Computed values

Compound & Symmetry & Case & Theory & Remark & Result & measured \\
\hline
BiSbSeTe₂ & C2/m, monoclinic & nanosheet, thickness of 2 layers & r2SCAN+D3(BJ) & - & mean nearest-neighbor separation 2.967 Å; thickness between the outermost atoms 17.41 Å; mean spacing of neighbouring layers 10.26 Å & - \\
HfSSe & C2/m, monoclinic & nanosheet, thickness of 2 layers & optB88-vdW & - & EA 5.27 eV & - \\
cubic indium nitride & - & neutral Hᵢ, simulation box of 32 atoms & PBE & - & calculated energy separation between the highest filled and lowest empty states 0.000 eV & - \\
ordered Sn₀.₅Si₀.₅O₂ & Fmmm, orthorhombic & - & HSE06@PBE & - & calculated E_gap 4.27 eV & - \\
ordered Sn₀.₀₆₂₅Ge₀.₃₁₂₅Si₀.₆₂₅ & P1, triclinic & - & PBE0 & - & calculated E_gap 1.77 eV & - \\
rhombohedral Sb & R-3m & (11-20) surface, 8.8 Å film & PET-OMAD-S (machine-learned potential) & - & γ_surf 0.38 J m⁻² & - \\
HfTaNbC₃ & Imm2, orthorhombic & - & RPBE & doubtful: it includes the strain energy of another functional's geometry & E_form -0.75 eV per atom & - \\
FeCo₂Ni & P4/mmm, tetragonal & - & PBE & - & cell parameter a 3.526 Å; c 3.563 Å & - \\
W₂MoSi₆ & C222, orthorhombic & (0 0 1) face, 13.2 Å thick & PBEsol & - & γ_surf 2.26 J m⁻² & - \\
MgAu2PbSn2 & R3m & (11-20) surface, 4.6 Å film & PBEsol & - & γ_surf 0.66 J m⁻² & - \\
ordered Ge₀.₅Si₀.₅C & P3m1, trigonal & neutral V_C (next to 4 Ge), simulation box of 32 atoms & PBEsol & - & average outward displacement of the defect's nearest neighbors -0.032 Å; displacement d_max of the most displaced host atom 0.061 Å & - \\
CsPbBr₂Cl & P4/mmm, tetragonal & - & r2SCAN+D3(BJ) & - & E_form -1.69 eV per atom & - \\
Ti₃SnS₈ & - & nanosheet & r²SCAN & - & EA 6.37 eV & - \\
Rh2O3(III)-type indium(III) oxide & - & neutral V_In (site 1 of 2), simulation box of 40 atoms & PBEsol & - & total magnetic moment per cell 3 μB; highest spin moment of any atom 0.736 μB & - \\
Y₄O₃S₃ & Pm, monoclinic & - & MACE-MPA-0 (machine-learned potential) & - & E_form -2.84 eV per atom & - \\
GeSiO4 & P-421m & (001) surface, 5.6 Å film & revPBE & - & EA 5.01 eV & - \\
Sr₂Bi & I4/mmm, tetragonal & - & PBEsol & - & average volume per atom 37.7 Å3/atom & volume = 36.98 Å³/atom (diffraction) \\
LiAg₃ & I4/mmm, tetragonal & (1 0 0) face, 4.0 Å thick & PET-OMAD-S (machine-learned potential) & - & γ_surf 0.99 J m⁻² & - \\
ThSb2 & Cmme & neutral Sb vacancy (5-fold site), under +1.5% of biaxial strain in the (110) plane, 24-atom cell & PBEsol & - & electronic DOS in a window of about ±0.4 eV centered on the Fermi energy 0.459 states/eV per atom & - \\
CoPtGe₂ & Pmn2₁, orthorhombic & - & r2SCAN+rVV10 & doubtful & electronic DOS in a window of about ±0.2 eV centered on the Fermi energy 0.206 states/eV per atom & - \\
LaB12Pb & P4/mmm & - & PBEsol & - & electronic DOS in a window of about ±0.4 eV centered on the Fermi energy 0.096 states/eV per atom & - \\
ZrGeO4 & I41/a & (001) surface, 5.3 Å film & r²SCAN & - & EA 3.41 eV & - \\
RuNiSi₄ & R3̄m, rhombohedral & (112̄0) face, 5.8 Å thick & PBE & - & workfunction 4.76 eV & - \\
Sn₂GeZnO₄ & Pm, monoclinic & nanosheet, thickness of 2 layers & MS2 & doubtful & EA 2.84 eV & - \\
molybdenum(VI) oxide-II & P2₁/m, monoclinic & nanosheet, thickness of 2 layers & LDA & - & ionization potential 8.76 eV & MoO3 (Pnma): ionisation energy = 9.5 eV \\
Th₂Al & I4/mcm, tetragonal & (1 0 1) face, 9.0 Å thick & PBEsol & - & workfunction 3.35 eV & - \\
Ta₂VNb₃C₆ & C2/m, monoclinic & - & PET-OMAD-S (machine-learned potential) & - & bulk modulus 286 GPa & - \\
ordered SbCl₁.₅I₁.₅ & P31m, trigonal & - & revPBE+D3(BJ) & - & CBM effective mass 0.52 m₀ & - \\
ZrNbO4 & P-4m2 & N substituting for O (next to 2 Nb), 1 in 16 & PW91 & doubtful & electronic DOS in a window of about ±0.4 eV centered on the Fermi energy 0.409 states/eV per atom & - \\
Mg6Zn5In & Imm2 & - & PBEsol & - & electronic DOS in a window of about ±0.4 eV centered on the Fermi energy 0.325 states/eV per atom & - \\
Co₂Cu₃ & R3̄m, rhombohedral & Ni_Co, dopant: Ni, 12.5% & PBE & - & electronic DOS in a window of about ±0.4 eV centered on the Fermi energy 0.877 states/eV per atom; near-EF spin polarization -57.57 %; total magnetic moment per cell 11.34 μB; highest spin moment of any atom 1.653 μB & - \\
molybdenum ditelluride & - & neutral V_Te in a sheet, simulation box of 36 atoms & LDA & doubtful & ionization potential 5.10 eV & - \\